First-principles data

Formula, Symmetry, Case, Method, Remark, Result, observed
bare C54-phase TiSi2(001), -, "reaction HfCl4 → HfCl3* + Cl*, 1.57 nm² supercell", RPBE//r²SCAN+rVV10, r2SCAN+rVV10 missed its lab check on barriers; an unconfirmed saddle; other bonds change too; the saddle may be that of another motion; the slab has a lower form, activation energy Ea referenced to the adsorbed state 0.12 eV; apparent activation energy relative to the separated reactants -1.59 eV, -
YAuAl, Pnma, "DFT-r2SCAN optimised structure, b0 < a0 < c0", r²SCAN + Boltzmann transport with a constant relaxation time, this method missed its lab check on Hall coefficients for a constant mean free path; a component's sign depends on the scattering that is assumed; so anisotropic that a polycrystal's value can lie far from the mean, "low-field Hall coefficient R0 for H ∥ a at T = 295 K 6.77 ×10⁻¹⁰ m³/C; ordinary Hall coefficient for B ∥ b and ωcτ ≪ 1 at 295 K (RH < 0 for electrons) 1.34 ×10⁻¹⁰ m³/C; ordinary Hall coefficient R0 in the low-field limit (T = 295 K, H ∥ c, negative for electrons) 3.35 ×10⁻¹⁰ m³/C; ordinary ⟨RH⟩ (295 K, B → 0, orientation average) 3.82 ×10⁻¹⁰ m³/C", -
amorphous InGaZnO4 of low density (4.75 g/cm³), -, "O atom (bonded to 1 In, 1 Ga and 1 Zn at 1.85 to 2.19 Å), defect-free, quenched sample 1", HSE06 on r²SCAN geometries, such values missed their lab check; a learned potential made the glass, ¹⁷O quadrupole coupling constant (C_Q) 4.75 MHz, -
Heusler Pd2ZrAl, -, -, r2SCAN, the lattice has imaginary phonons at 295 K in one or more functionals, a-axis length 6.4233 Å, "a = 6.406 Å (polycrystal, powder XRD)"
a-Al2O3 with a surface OH coverage of 7.2 per nm², -, "tricarbonyl(trimethylenemethane)ruthenium adsorbed on a full inhibitor layer of ethanol (bound by EtOH + OH* → C2H5O* + H2O; 5.4 per nm²), 1.11 nm² supercell", r²SCAN+rVV10, one patch of a glass that a learned potential made; the slab has a lower form, nearest-neighbor distance from the molecule's O to inhibitor H 2.47 Å; height of the precursor Ru atom above the topmost heavy atom of the undisturbed layer 1.3 Å; Bader charge of the adsorbate -0.02 e, -
the gas-phase dissociative electron attachment e⁻ + La(SiH3)Cl2 → La(SiH3)Cl⁻ + Cl, -, -, B2GP-PLYP-D3(BJ)//ωB97X-D3(BJ), not checked against measurements, thermodynamic threshold energy at 0 K 3.93 eV, -
amorphous Ga2O3 (a-Ga2O3), -, "O atom (bonded to 3 Ga at 1.89 to 1.94 Å) (the lower in coupling of 2 such), no defects, quench #3", LAK on r²SCAN geometries, such values missed their lab check; a learned potential made the glass, ¹⁷O quadrupole coupling constant (C_Q) 5.28 MHz, -
free pair of neutral neon and arsenic atoms, -, "μ < 0 if As is δ−, lowest-energy electronic solution found", scalar-relativistic r²SCAN, -, electric dipole moment μ(r = 1.6 Å) -2.62 D; electric dipole moment μ(r = 1.8 Å) -1.93 D; electric dipole moment μ(r = 2 Å) -1.67 D; electric dipole moment μ(r = 2.2 Å) -1.15 D; electric dipole moment μ(r = 2.4 Å) -0.76 D; electric dipole moment μ(r = 2.6 Å) -0.49 D, -
α-trisilicon tetranitride, -, "Hf atom occupying a Si lattice site (HfSi), at the 6c position, 4 × N at ⟨d⟩ = 1.74 Å, Δμ = 0 for every species exchanged, relative to its elemental phase", HSE06, a hybrid suits this metal reservoir poorly; not checked against measurements, formation energy with the Fermi level at midgap 0.37 eV; lowest-formation-energy charge state at midgap 0.00 e; ΔEf(q = 0) with the Fermi energy at the VBM 0.37 eV; ΔEf(q = -1) with the Fermi energy at the VBM 5.60 eV; ΔEf(q = -2) with the Fermi energy at the VBM 11.08 eV; ΔEf(q = -3) with the Fermi energy at the VBM 16.65 eV, -
BaAu2, P6/mmm, -, r2SCAN, -, a-axis length 4.841 Å; lattice parameter c 4.194 Å, "a = 4.804, c = 4.119 Å (diffraction)"
ordered Ge0.25Si0.75, P-4m2, "Li atom occupying a Si lattice site (LiSi), ordered alloy, Wyckoff position 2g with 2 Si and 2 Ge neighbors at an average distance of 2.38 Å", DD-RSH-CAM, a charge may not be stable; this method missed its lab check on levels, full width at half maximum of the emission band at 300 K for hole capture at charge -1 0.24 eV, -
a regular Hf-O bond near the interface of amorphous HfO2 on monolayer WS2, -, "2.2 Å into the amorphous HfO2 from interface 1, total charge 0, reaction: Hf-O + H2 → Hf-H + H-O", r²SCAN+rVV10, one path at one site in one model; not checked against measurements, forward activation energy 0.60 eV; reverse barrier 0.15 eV; energy change of the reaction (products minus reactants) 0.45 eV, -
the gas-phase ion-pair formation e⁻ + S2 → S⁺ + S⁻ + e⁻, -, parent molecule: disulfur, B2GP-PLYP-D3(BJ)//ωB97X-D3(BJ), not checked against measurements, thermodynamic threshold energy at 0 K 12.61 eV, -
hydrogen at the coincidence-lattice interface between Mo(110) and bcc Ta(110), -, "areal solute density 1/0.63 nm⁻², commensurate 9:8 surface cells, θ = 19.5°, ε(Ta) = 1.1%, 1.1%", PBEsol, "not checked against measurements; an idealized interface, with no sites tried inside the Ta; an atom of the conductor has entered the other material", "ΔE_seg for the lowest-energy segregation site, bulk Mo interstitial reference (negative = attractive) -0.66 eV", -
an adlayer of CN on Al-terminated Al3Ta(110), -, 1.4 nm² cell, RPBE//rev-vdW-DF2, not checked against measurements; the surface itself rearranges, "average formation energy per adsorbate at a coverage of 4.3 nm⁻², relative to gas-phase CH4, NH3 and H2 2.63 eV; average formation energy per adsorbate at a coverage of 5.7 nm⁻², relative to gas-phase CH4, NH3 and H2 2.64 eV", -
t-zirconium(IV) oxide, -, K interstitial (K_i), HSE06, a lower state may be missing; the carriers may be the host's own; the host's gap may be too narrow; this method missed its lab check, donor level (0/+) above Ev 5.08 eV; donor ionization energy (0/+) 0.66 eV, -
reaction PtO⁻(g) → Pt(g) + O⁻(g), -, -, ωB97M-V//ωB97X-D3(BJ), "not checked against measurements; unsure, as CCSD(T) disagrees; includes a large, rough spin-orbit shift; a ground state's spin is unsure", D(0 K) 4.30 eV, -
HfO2, Pca21, "P on O's site, on the 4a site with 3 Hf + 1 O neighbours at a mean 2.21 Å", G₀W₀@r²SCAN + r²SCAN relaxation energies, the host's gap may be too narrow; not converged with the cell's size; not checked against measurements, transition level (+/3+) above Ev 2.93 eV, -
product complex of the gas-phase reaction HfCp2Cl2 + SiF(OH)(OSiH3)2 → Hf(OSiF(OSiH3)2)CpCl2 + CpH, -, singlet; second reactant: a molecular model of a silanol beside a fluoride; surface modeled: silica, ωB97X-D3(BJ), -, Hf-C bond length (bond that breaks during the reaction) 3.91 Å; Mayer bond order of the reaction's scissile Hf–C bond 0.03; H-O bond length (bond that breaks during the reaction) 4.60 Å; Mayer bond order of the reaction's scissile H–O bond 0.00; separation of the hafnium and oxygen atoms between which the reaction forms a bond 1.94 Å; Mayer bond order for the hafnium–oxygen bond established in the course of the reaction 0.97, -
tetragonal P42/nmc HfO2 with Nd substituting 6.25% of the cation sites and charge-compensating vacancies on 1.56% of the O sites, -, "epitaxially strained to the (001) plane of the polar phase at -2% biaxial strain, in its own lowest-energy orientation, single Hf30Nd2O63 SQS", r²SCAN+rVV10, "the tetragonal cell is distorted, and is tetragonal only on average", V per cation 32.80 Å³; half the trace of the in-plane stress tensor (tensile positive) -8.1 GPa, -
V_O near the SiO2/4H-SiC(11-20) interface, -, "3.9 Å into the amorphous SiO2 from interface 1, at a site bonded to 2 Si, Fermi level at the VBM of 4H-SiC, against O2 molecules", HSE06, one site in one model; not checked against measurements, formation energy for a defect charge of +1 6.96 eV; formation energy for a defect charge of 0 5.50 eV, -
h-BN, P63/mmc, "interstitial H, at the measured lattice, charge +1, atom: B with 3 N at 1.42 to 1.53 Å, 2.0 Å from the defect", r2SCAN, -, B Bader charge q (ground state) 2.21 e; Bader charge difference Δq of B (defective minus pristine crystal) -0.01 e, -
iridium (Ir), Fm-3m, "Na diffusion via vacancies, Ir-site substitutional–vacancy pair, vacancy also on the Ir site", RPBE on r²SCAN geometries, not checked against measurements, "3D migration barrier 2.30 eV; highest saddle-point energy for solute jumps, relative to the most stable solute–vacancy pair 0.57 eV; binding energy of the solute–vacancy pair (positive values mean binding) 0.06 eV", -
"dissociative electron ionisation of an isolated (SiH3)2O molecule into SiH3⁺, neutral SiH3O and 2 outgoing electrons", -, -, ωB97M-V//ωB97X-D3(BJ), not checked against measurements, thermodynamic threshold energy at 0 K 13.45 eV, -
a layer of atomic O on the Al/Rh-terminated RhAl(110) surface, -, 5.3 O atoms/nm², RPBE on rescaled rev-vdW-DF2 geometries, the same calculation in rev-vdW-DF2 missed its lab check on pure metals, "mean adsorption energy per O atom (O taken from gaseous H2O minus H2, negative if exothermic) -0.37 eV", -
CHCHCH(O)CHCCC/Ru(10-11), -, -, rev-vdW-DF2, -, q_ads (Bader) -1.92 e; Δφ on adsorption at 0.93 nm² per adsorbate -0.65 eV; highest harmonic wavenumber of the adsorbate 3007 1/cm, -
a-In-Zn-O (cation ratio In:Zn = 1:3), -, "In atom (bonded to 6 O; 2.92 Å from the defect) at interstitial H (charge -1; as H on metal; nearest metals Zn at 1.6 Å, Zn at 1.9 Å, In at 2.9 Å, Zn at 3.0 Å and Zn at 3.0 Å)", r2SCAN, "such values missed their lab check, which had only other elements; a learned potential made the glass; usually not the lowest form at this charge", ¹¹⁵In C_Q -229 MHz; quadrupolar asymmetry parameter ηQ 0.80, -
gaseous Se(OH)(OMe), -, name: hydroxo(methoxo)selenium, binary-encounter-Bethe (BEB) theory on Hartree-Fock orbitals with an ωB97M-V threshold, not checked against measurements, ⟨σ_ion v⟩ for Maxwellian electrons at kT_e = 2 eV 3.2e-16 m³/s; ⟨σ_ion v⟩ for Maxwellian electrons at kT_e = 3 eV 2.2e-15 m³/s; ⟨σ_ion v⟩ for Maxwellian electrons at kT_e = 5 eV 1.3e-14 m³/s; ⟨σ_ion v⟩ for Maxwellian electrons at kT_e = 10 eV 6.4e-14 m³/s, -
Br-loss channel forming Te(NH2)⁻ in DEA to gaseous TeBr(NH2), -, -, ωB97M-V//ωB97X-D3(BJ), not checked against measurements, thermodynamic threshold energy at 0 K 0.64 eV, -
NiAl(110) (clean surface), -, "C atom (bonded to 3 H and N; one of 3 alike) of intact adsorbed NMe3, surface coverage 1.08 nm⁻²", RPBE ΔSCF on r²SCAN+rVV10 geometries, not checked against measurements; the hole is probably overscreened in this small cell, "core-level C 1s binding-energy shift (relative to C bonded to 3 H and N in gaseous NMe3, after adding the adsorbate-free surface's work function) -0.60 eV", -
gaseous Rh(PH3)⁺, -, "triplet, cation of: (phosphine)rhodium", PBE0-D3(BJ)//ωB97X-D3(BJ), "the singlet is spin-contaminated, so the true gap is probably about twice this", singlet–triplet electronic energy gap (ES − ET) 0.29 eV, -
dissociation of Al(Me-amd)Cl* into Al(Me-amd)* and Cl* on Al/Co-terminated CoAl(110), -, "Me-amd: N,N'-dimethylacetamidinate", optB88-vdW//rev-vdW-DF2, this method puts whole depositions too far uphill, "reaction energy relative to isolated adsorbed species, without coadsorbate interactions -0.06 eV", -